HSE06 predicts that CdFrI3 (space group Pm-3m) has a crystal density of 5.487 g/cm3, an average distance from each atom to its closest neighbor of 3.252 Å, a unit-cell parameter a of 6.007 Å and a mean separation ⟨d⟩ between iodine and its 2 closest neighbors of 3.003 Å.

TM gives InBSb2 (space group P-4m2) (under uniaxial strain of +0.8% in the [001] direction) a computed electronic band gap of 0.0 eV.

HSE06 gives ZnAgKSeS (space group P-1) a computed electronic band gap of 2.6 eV.

PET-OMAD-S (machine-learned potential) gives SnAgSr (space group Imm2) a bulk modulus K of 46 GPa.

PET-OMat-S (machine-learned potential) predicts that RuWMo2CN (space group C2) has an atomic volume of 12 A^3/atom.

G0W0+BSE gives Sc2InGaO6 (space group P-3m1) (at 1.5 GPa) a BSE refractive index at 589 nm of 2.162.

LDA gives NiPdGe (space group P4/nmm) (under uniaxial strain of +1% in the [001] direction) an atomic volume of 13 A^3/atom.

HSE06 gives InGa3P3As (space group R3m) (-1.5% biaxial strain in the (0001) plane) a unit-cell parameter a of 3.910 Å, a unit-cell edge length c of 39.48 Å, a crystal density of 4.687 g/cm3, an average distance from each atom to its closest neighbor of 2.401 Å, a shortest Ga–neighbor distance in the first coordination shell of 2.369 Å and a largest Ga–ligand distance in the first coordination shell of 2.438 Å.

r2SCAN predicts that Pt3Al (space group Fm-3m) (on the lattice of Cu3Al) has a N(E) within ~0.2 eV of EF of 0.434 states/eV per atom and a Fermi-surface average of vF of 5.107 10⁵ m/s.

PET-OMAD-S (machine-learned potential) gives WV (space group R-3m) (superlattice period 4 + 4) an atomic volume of 14 A^3/atom.

HSE06 gives Ni4Pt2PdCoGe2Si2 (space group I4mm) an E_f of -0.5 eV/atom.

HISS predicts that Al2GaHf (space group Fmmm) has an atomic volume of 17 A^3/atom.

OFR2 gives Ir3W (space group Pm-3m) a N(E) within ~0.2 eV of EF of 0.696 states/eV per atom and a Fermi-surface average of vF of 4.587 10⁵ m/s.

PBEsol+D3(BJ) predicts that BiSeBr (space group P2_1/m) (under +1.12% shear between [010] and [100]) has a total energy per atom referenced to zero strain of 0.104 meV atom⁻¹ and a shear stress τ of 0.120 GPa.

HSE06 gives LaAlTa2O8 (space group Cmmm) a computed electronic band gap of 4.2 eV.

PBEsol gives Ga2Sc6N (space group Fm-3m) ((001) biaxial strain, ε = +1%) a basal-plane resistivity due to electron-phonon scattering at 300 K of 53.47 μΩ·cm, a phonon-induced electrical resistivity in the c direction at 300 K of 53.58 μΩ·cm, a λe-ph of 0.290 and an electron mean free path at 300 K of 4.547 nm.

HSE06 gives In2MgGeN4 (space group I-42m) ((100) biaxial strain, ε = -1.5%) a lowest ω_opt(Γ) (< 0 if imaginary) of 146.9 1/cm.

r2SCAN+rVV10 predicts that MoYRa2O6 (space group Fm-3m) ((001) biaxial strain, ε = +1.5%) has an atomic volume of 15 A^3/atom.

PBEsol predicts that Al2Te3 (space group Cc) (pressure: 0.5 GPa) has a lowest ω_opt(Γ) (< 0 if imaginary) of 41.01 1/cm, a mean clamped-ion dielectric constant of 8.955 and a n∞ (orientational average) of 2.993.

MACE-MPA-0 (machine-learned potential) gives Cu2InNi (space group I-4m2) a Voigt–Reuss–Hill shear modulus of 33.32 GPa, a Hill-averaged Young's modulus of 91.74 GPa, a C11 of 159.4 GPa, a C12 of 89.69 GPa, a C13 of 121.1 GPa and a C33 of 134.7 GPa.

HSE06 gives Sn3Se4Te2 (space group P-3m1) a N(E) within ~0.2 eV of EF of 0.091 states/eV per atom.

PBEsol predicts that KNaTe (space group F-43m) has a Voigt–Reuss–Hill shear modulus of 6.48 GPa, a Hill-averaged Young's modulus of 17.22 GPa, a C11 of 28.33 GPa, a C12 of 10.97 GPa and a C44 of 5.32 GPa.

rev-vdW-DF2 predicts that 2H-SnS2 (space group P-3m1) (+2.4% uniaxial strain along [11-20]) has a lowest ω_opt(Γ) (< 0 if imaginary) of 182.8 1/cm, a κl,avg (300 K) of 8.318 W/m·K, a κL perpendicular to c at 300 K of 11.44 W/m·K, a c-axis lattice thermal conductivity at 300 K of 2.086 W/m·K and an isotropic average of the lattice thermal conductivity tensor at 300 K in the absence of isotopic disorder of 8.461 W/m·K. In the lab, SnS2 (P-3m1) shows a thermal conductivity of 3.45 W/(m K) (nanostructure, 16 nm, in the basal plane, 295 K, microfabricated thermoelectric measurement platform).

PBEsol gives Zn2Hg2Se3Te (space group Pm) a lowest ω_opt(Γ) (< 0 if imaginary) of 17.33 1/cm.